Simulation summary

## TiWO5 (Pm)
PET-OMat-S (machine-learned potential) results
volume: 12 Å3/atom

## CsCu2Cl3 (Cmcm)
DFT-PBEsol results
volume: 26 Å3/atom
lab value: volume 26.35 Å³/atom (diffraction)

## ordered In0.5Ga0.5N (P3m1), biaxial ε∥ = +2%, (10-10) plane
DFT (LDA) results
volume: 13 Å3/atom

## FeNbSe4 (P-6m2), ε_[11-20] = +1.5%, uniaxial
rev-vdW-DF2 results
volume: 20 Å3/atom